B1 SrTe (110), 7.0 Å film / PBEsol / VBM depth below vacuum: 3.8 eV
rock-salt YN (Fm-3m), (001) surface, 22.1 Å film / PBE / VBM depth below vacuum: 3.2 eV
NbBiO₄ (010) (P2/c), 17.2 Å film / PBE / VBM depth below vacuum: 6.9 eV
hexagonal Na₃Sb (0001), 4.8 Å film / SCAN / VBM depth below vacuum: 2.8 eV; vs expt.: Na3Sb (P63/mmc): ionisation energy = 3.1 eV (film, photoelectric threshold energy, photoemission threshold)
sphalerite-type CdTe (110), 6.9 Å film / PBE / VBM depth below vacuum: 5.2 eV; vs expt.: ionisation energy = 5.79 eV (single crystal, (110) face, 1x1 surface)
beta-Si₃N₄ (0001), 4.4 Å film / LDA / VBM depth below vacuum: 6.3 eV
WSeTe (P3̄m1), 2D sheet, 2 layers / HSE06@PBE / VBM depth below vacuum: 4.3 eV
SnGeSe2 (Pmc21), sheet, 1 layer / rVV10 (remark: doubtful) / VBM depth below vacuum: 4.9 eV
Ca₃BN₃ (110) (P4/mmm), 12.5 Å film / revPBE+D3(BJ) / VBM depth below vacuum: 2.5 eV
baddeleyite-type TaNO (001), 10.1 Å film / HSEsol / VBM depth below vacuum: 7.7 eV
NbP (I41md), (110) surface, 8.2 Å film / PBE / VBM depth below vacuum: 3.9 eV
GaAgO₂ (112̄0) (P3m1), 6.3 Å film / PBE / VBM depth below vacuum: 6.1 eV
ZnCdO2, (110) film, about 9 Å thick ({100} on the underlying cubic axes), with Sr for the outermost Cd / HSE03 / VBM depth below vacuum: 2.9 eV
K2PtCl6-type TiRb₂Cl₆ (111), 11.8 Å film / LDA / VBM depth below vacuum: 6.9 eV
W2S3Se (Cm), sheet, 1 layer / PBEsol (remark: doubtful) / VBM depth below vacuum: 5.4 eV
alpha-cristobalite SiO₂ (100) (P4₁2₁2), 5.0 Å film / HSE06 / VBM depth below vacuum: 9.8 eV; vs expt.: SiO2 (amorphous): ionisation energy = 9.4 eV
1T-SnSe₂ (P3̄m1), 2D sheet, 1 layer / MS2 / VBM depth below vacuum: 6.2 eV
GaIn₂As₃ (100) (Imm2), 6.3 Å film / AM05 / VBM depth below vacuum: 4.8 eV
Si2CGe (P3m1), (11-20) surface, 6.9 Å film / PBE / VBM depth below vacuum: 4.4 eV
ordered Hg₀.₅Zn₀.₅S (112̄0) (R3m), 8.1 Å film / PBE+D3(BJ) / VBM depth below vacuum: 5.9 eV
pyrite-type GeO₂ (001), 7.1 Å film / LDA / VBM depth below vacuum: 8.1 eV
Al₃Ga₂InSb₆ (100) (C2), 6.7 Å film / PBE / VBM depth below vacuum: 4.9 eV
HfZrSe4 (P2/c), sheet, 1 layer / HSE06@PBE / VBM depth below vacuum: 6.0 eV
WS₂ (P6₃/mmc), 2D sheet, 1 layer / vdW-DF / VBM depth below vacuum: 5.9 eV; vs expt.: WS2 (R3m): ionisation energy = 5.74 eV (film, 1 layer)